Measurements on unstrained V3Pt (Pm-3n) find a volume of 13.89 Å³/atom (diffraction). According to SevenNet-0 (machine-learned potential), Cr3Si-type V3Pt (biaxially strained by +3% in the (110) plane) has a cell volume per atom of 14.3 Å³/atom.

Experiment gives unstrained GeO2 (rutile, P42/mnm) a highest zone-centre phonon of 870 cm⁻¹ (B2g Raman). According to rigid-ion Morse (force field), rutile GeO2 (biaxially strained by +0.75% in the (110) plane) (remark: without LO-TO splitting) has a top zone-centre optical mode of 962 cm⁻¹.

At the PBE0 level, InBN2 [P3m1] shows a computed direct band gap of 2.623 eV.

According to PBE+D3(BJ), HfSSe [P3m1] has a ρ of 6.982 g/cm^3, a mean nearest-neighbour distance of 2.595 Å, a lattice parameter a of 3.662 Å, a lattice constant c of 23.72 Å and an average nearest-neighbor distance at the 6-coordinate Hf site of 2.606 Å.

At the MACE-MPA-0+D3(BJ) (machine-learned potential) level, AlCdInO4 [R3m] shows a c44 of 24.24 GPa, a Hill-averaged Poisson ratio of 0.381, a longitudinal sound speed in the polycrystalline material of 5.779 km s⁻¹, a speed of sound (shear waves, polycrystal) of 2.534 km s⁻¹ and a θ_D from elastic constants of 367.6 K.

At the PET-OMat-S+D3(BJ) (machine-learned potential) level, Si2GeO6 [C222] (+1.6% uniaxial strain parallel to [100]) shows a strain energy per atom of 1.373 meV atom⁻¹ and a uniaxial stress (tension positive) of 1.889 GPa.

According to r2SCAN+rVV10, AlB5N3P3 [Amm2] (at a pressure of 6 GPa) has a cell volume per atom of 11.0 Å³/atom.

In the lab, HfSe2 (P-3m1) shows a band gap of 1.1 eV. At the HSE06@PBE level, HfSe2 [P2_1/c] shows a computed band gap of 1.25 eV.